Calculated properties

Task: estimate the DFT (r2SCAN) result for Zr₂Nb₄Au₃C₃ (C2/c, No. 15).
Answer: formation enthalpy -0.6 eV per atom

Q: What does r2SCAN+rVV10 give for Y(OH)₂Br (P2₁/m, No. 11)?
A: The formation enthalpy is -2.2 eV per atom.

Task: estimate the DFT (r2SCAN) result for Hg₃HfSe₂F₆ (P3̄m1, No. 164).
Answer: formation enthalpy -2.3 eV per atom

Task: estimate the DFT (r2SCAN) result for Ag₃AuSe₂ (R32, No. 155).
Answer: formation enthalpy -0.1 eV per atom
In the lab, Ag3AuSe2 (I4132) shows a formation enthalpy of -77.17 kJ/mol (powder, 298.15 K, EMF of solid-state galvanic cells).

Task: estimate the r2SCAN+U result for Sr₃TiNb₂O₉ (P3̄m1, No. 164).
Answer: formation enthalpy -3.3 eV per atom

Q: What does DFT (r2SCAN) give for FeNi₅Sb (P4/mmm, No. 123)?
A: The formation enthalpy is -0.1 eV per atom.

Q: What does DFT (r2SCAN) give for MgPt6Al5 (C2/m)?
A: The formation enthalpy is -1.0 eV per atom.

Q: What does DFT (r2SCAN) give for NaH₂PO₄·2H₂O (P2₁2₁2₁, No. 19)?
A: The formation enthalpy is -1.5 eV per atom.
As measured, it has a formation enthalpy of -2128 kJ/mol for NaH2PO4(H2O)2 (298 K).

Q: What does DFT (r2SCAN) give for Hf₆Si₂B (P6̄2m, No. 189)?
A: The formation enthalpy is -0.6 eV per atom.

Q: What does DFT (r2SCAN) give for Ag2F5 (C2/m)?
A: The formation enthalpy is -1.2 eV per atom.

Q: What does DFT (r2SCAN) give for VNi₁₄As (P4/mmm, No. 123)?
A: The formation enthalpy is -0.1 eV per atom.

Task: estimate the r2SCAN+rVV10 result for TlInCl₄ (I4₁/amd, No. 141).
Answer: formation enthalpy -1.3 eV per atom